First-principles data

LuH2Se2Cl (space group P21/m)
functional: hybrid DFT (HSE06)
calculated bandgap energy: 2.8 eV

hexagonal AgCu2Sn2 (space group #187), at the lattice parameters of PdCu2Sn2
functional: MS2
calculated bandgap energy: 0.0 eV

Y4ZnSi3 (space group P4/mmm)
functional: hybrid DFT (HSE06)
calculated bandgap energy: 0.0 eV

tetragonal AgZnPO4 (silver zinc phosphate) (space group #82), +1.6% equibiaxial strain in (001)
functional: revM06
calculated bandgap energy: 5.8 eV

rhombohedral Ca2LaP2 (space group #166)
functional: HSE06+D3(BJ)
calculated bandgap energy: 0.0 eV

KCdAs (space group P4/nmm)
functional: TPSSh
calculated bandgap energy: 0.9 eV

trigonal LiInTe2 (lithium indium ditelluride) (space group #164), [11-20] axis strained by +1.5%, remaining dimensions unchanged
functional: DFT (r2SCAN)
calculated bandgap energy: 0.5 eV
lab value: unstrained LiInTe2 (chalcopyrite, I-42d): band gap = 1.46 eV

trigonal InAl2N3 (space group #156), under 1.5 GPa pressure
functional: DSH
calculated bandgap energy: 2.7 eV

SrCoIn2 (space group Cmcm)
functional: r2SCAN+rVV10
calculated bandgap energy: 0.0 eV

tetragonal LiHg2AlSe4 (space group #82)
functional: DFT (PBEsol)
calculated bandgap energy: 0.9 eV

trigonal Sc2Tl2SSe3 (space group #156)
functional: hybrid DFT (HSE06)
calculated bandgap energy: 1.2 eV

LaGaOS2 (space group Pbcm)
functional: HSE12s+SOC
calculated bandgap energy: 3.1 eV
lab value: band gap = 3.0 eV (diffuse reflectance)

tetragonal Mg4Cu3Ga (space group #123), at the lattice parameters of Mg4Au3Ga
functional: hybrid DFT (HSE06)
calculated bandgap energy: 0.0 eV

trigonal TiGe2O6 (space group #162)
functional: WC
calculated bandgap energy: 2.0 eV

RbCsO (space group F-43m)
functional: hybrid DFT (HSE06)
calculated bandgap energy: 2.7 eV

wurtzite ZnSe (space group P63mc), +2% uniaxial strain along [1-100]
functional: hybrid DFT (HSE06)
calculated bandgap energy: 2.4 eV
lab value: unstrained ZnSe (wurtzite, P63mc): band gap = 2.8 eV (300 K, direct)